Simulation summary

According to revPBE, Fe3PdPt3Ni5 (Pmmm) has a net spin moment of 1.15 μB per atom.
At the DFT (PBE) level, HfTi$_{2}$N$_{3}$ (C2/m) (under biaxial strain of +3% in the (001) plane, other dimensions fixed) shows a N(E) within ~0.4 eV of E$_{F}$ of 0.431 states/eV per atom, an elastic strain energy of 33.15 meV atom⁻¹ and a ⟨σ$_{∥}$⟩ (tension positive) of 15.88 GPa.
At the DFT (PBEsol) level, MgV2O6 (C2/m) (at 4 GPa) shows a total (electronic + ionic) dielectric constant of 20.3.
At the DFT (PBE) level, Ge9Sn (R3m) shows a computed band gap E$_{g}$ of 0.00 eV. As measured, Ge0.9Sn0.1 (alloy, Fd-3m) has a smallest direct gap of 0.53 eV (film, 59 nm, 82 K, photovoltage spectroscopy).
At the DFT (PBE) level, InAlNSb (R3m) shows a ΔE$_{f}$ of 0.02 eV atom⁻¹.
According to PET-OMat-S (machine-learned potential), Ga$_{3}$Al$_{2}$As$_{4}$Bi (R3m) has an elastic stiffness constant C$_{44}$ of 25.26 GPa, a Hill-averaged Poisson ratio of 0.269, a speed of sound (longitudinal, polycrystalline) of 4.344 km s⁻¹, a shear sound speed (polycrystalline) of 2.442 km s⁻¹ and a Debye characteristic temperature from elastic data of 274.9 K.
According to DFT (PBEsol), AlVO$_{3}$ (Pm$\bar{3}$m) has a B$_{0}$ of 208 GPa.
At the DFT (PBEsol) level, InScO$_{3}$ (P6$_{3}$/mmc) ((0001)-plane biaxial strain: +1.5%) shows a lattice parameter a of 3.474 angstrom, a cell parameter along the c axis of 12.36 angstrom, a calculated density of 5.341 g/cm³, an average nearest-neighbor distance of 2.088 angstrom, a min. Sc–1NN distance of 2.006 angstrom and a largest Sc–ligand distance in the first coordination shell of 2.096 angstrom.
According to MACE-MPA-0 (machine-learned potential), CdZnSSe (Pmc2$_{1}$) (uniaxial [010] strain of +1.2%) has a mean atomic volume of 25.0 A^3/atom.
According to DFT (PBEsol), scandia (Sc$_{2}$O$_{3}$) (R$\bar{3}$c) (uniaxial [1$\bar{1}$00] strain of -2%) has an elastic strain energy of 3.329 meV atom⁻¹ and a uniaxial stress (+ tensile, − compressive) of -4.625 GPa.
At the GFN1-xTB (tight binding) level, Mo3ReS5Se3 (#6) (-0.75% biaxial strain in the (001) plane) (remark: doubtful: it relaxed to a cell whose proportions differ from the given one's by over 8%) shows a N(E) within ~0.4 eV of E$_{F}$ of 0.292 states/eV per atom, an elastic strain energy of 0.975 meV atom⁻¹ and a ⟨σ$_{∥}$⟩ (tension positive) of -1.006 GPa.
According to DFT (PBEsol), BAl$_{3}$N$_{4}$ (Cm) has a hole conductivity effective mass (directional harmonic mean) of 0.796 m₀.
According to PBE+SOC, 2H-Si$_{0.5}$Ge$_{0.5}$ has a structural energy difference relative to the Pmm2 form of 17.14 meV atom⁻¹.
At the DFT (LDA) level, Ta3VO10 (Pm) (at 9 GPa) shows a mean atomic volume of 11.9 A^3/atom.
At the DFT (PBEsol) level, W2MoN3 (Amm2) shows a N(E) within ~0.2 eV of E$_{F}$ of 0.506 states/eV per atom.
At the DFT (LDA) level, PtNiGeSi (Pm) (ε = +1.5% along [010], all other strain components zero) shows a N(E) within ~0.2 eV of E$_{F}$ of 0.329 states/eV per atom.